Calculated properties

formula, symmetry, case, theory, remark, result, experimental value
rhombohedral O, R-3m, at 1.5 GPa, revTPSS, -, magnetic moment 1.00 Bohr magnetons per atom, -
rhombohedral Pd3Te8, R-3, at 2 GPa, GGA-PBEsol, -, DOS near EF (about ±0.4 eV) 0.487 states/eV per atom, -
monoclinic C8H4Cl2N2, C2/c, at 4 GPa, PBEsol0, -, theoretical E_gap 3.60 eV, -
tetragonal BaCuO2, P4/nmm, -, GGA-PBEsol, doubtful, formation energy from the elements -1.67 eV/atom, -
CrAsS4, C2/m, started as C2, r²SCAN+rVV10, -, d_min(Cr–any atom) 2.392 Å, -
rhombohedral Sc3AlTe6, R-3, -, SG4, -, formation energy from the elements -0.97 eV/atom, -
hexagonal Mn, P6_3/mmc, -, MACE-MPA-0 (machine-learned potential), -, volume 11.1 Å^3/atom, Mn (I-43m): volume = 12.20 Å³/atom (diffraction)
ZrPo, P63/mmc, +1.5% uniaxial strain along [1-100], r²SCAN, -, average lateral strain -0.453 %, -
tetragonal K3Au2Br5, I4/mmm, -, HSEsol, -, theoretical smallest valence-to-conduction band gap at the same k-point 2.212 eV, -
Ruddlesden–Popper K3Cd2F7, -, -, LDA (VWN), -, theoretical E_gap 3.25 eV, -
TiCoIrAl, P4222, -, DFT-LDA, doubtful: it includes the strain energy of another functional's geometry, formation energy from the elements -0.76 eV/atom, -
cubic Ni3In, Pm-3m, -, optB86b-vdW, -, theoretical E_gap 0.00 eV, "Ni3In (P63/mmc): band gap = 0 eV (a metal, no gap)"
hexagonal Rb2KAs, P6_3/mmc, +0.5% biaxial strain in the (0001) plane, r²SCAN, -, volume 41.0 Å^3/atom, -
tetragonal WSi, P4/nmm, -, GGA-PBEsol, -, volume 13.9 Å^3/atom, -
Rb2AgLaCl6, Fm-3m, -1.5% biaxial strain in the (110) plane, r²SCAN, -, volume 32.0 Å^3/atom, -
tetragonal SrIr2SiGe, I4mm, -, HSE, -, volume 18.2 Å^3/atom, -
rhombohedral InN, R3m, -, PBEsol+D3(BJ), doubtful: it includes the strain energy of another functional's geometry, formation energy from the elements -0.09 eV/atom, "InN (P63mc): formation enthalpy = -4.8 kcal/mol, or -0.104 eV/atom (298 K)"
orthorhombic Sc3CP, Cmcm, -, HSE, -, ΘD (elastic) 616.5 K, -
tetragonal Tl2Ag2SeS, P4mm, -, MACE-MPA-0 (machine-learned potential), -, volume 25.6 Å^3/atom, -
monoclinic Cs2HgSe2, C2/m, -, DFT-LDA, -, theoretical smallest valence-to-conduction band gap at the same k-point 1.573 eV, "Cs2HgSe2 (Pbam): band gap = 2.9 eV (powder, diffuse reflectance)"
MgRuAl, Amm2, -, GGA-PBEsol, -, "DOS near EF (about ±0.2 eV) 0.399 states/eV per atom; Hill shear modulus 60.55 GPa; VRH Young's modulus 157.0 GPa; ν_VRH 0.297; isotropic aggregate VP 6.057 km s⁻¹; speed of sound (shear waves, polycrystal) 3.256 km s⁻¹", -
cubic K2VBr6, Fm-3m, spins alternating (111) planes, HSE, -, magnetic moment 0.00 Bohr magnetons per atom, -
tetragonal MgLaIrGe2, I-4m2, +1.2% uniaxial strain along [001], TPSS, -, volume 19.8 Å^3/atom, -
Ca6HfS8, Fm-3m, +1.5% uniaxial strain along [111], HSE, -, theoretical smallest valence-to-conduction band gap at the same k-point 3.282 eV; reciprocal of the direction-averaged inverse hole effective mass 0.669 m_0; E_strained − E_unstrained 1.215 meV per atom; uniaxial stress (tension positive) 1.180 GPa, -
Cd5ZnSSe5, P3m1, -2% biaxial strain in the (0001) plane, Stillinger-Weber (force field), -, volume 25.5 Å^3/atom, -
trigonal AgCo4Ni3, P3m1, -0.75% biaxial strain in the (0001) plane, BEEF-vdW, -, volume 11.9 Å^3/atom, -
CsKCa2P2, P4mm, -, r²SCAN, -, formation energy from the elements -0.96 eV/atom, -
tetragonal Mg2SnGeP4, I-4, -, TASK, -, electron effective mass m* 0.51 m_0, -
orthorhombic Hf2NbSn, Cmcm, -, r²SCAN, -, formation energy from the elements -0.30 eV/atom, -
orthorhombic WTeO6, Cmmm, +0.8% biaxial strain in the (100) plane, r²SCAN, -, volume 14.8 Å^3/atom, -
triclinic C20H10N2, P-1, at 6 GPa, GW (G₀W₀@HSE06), -, theoretical smallest valence-to-conduction band gap at the same k-point 1.883 eV, -
tetragonal CoAu2Pd, P4/mmm, -, MACE-MPA-0 (machine-learned potential), -, Hill shear modulus 42.01 GPa; VRH Young's modulus 114.9 GPa; C11 188.9 GPa; C12 102.0 GPa; C13 137.0 GPa; C33 172.5 GPa, -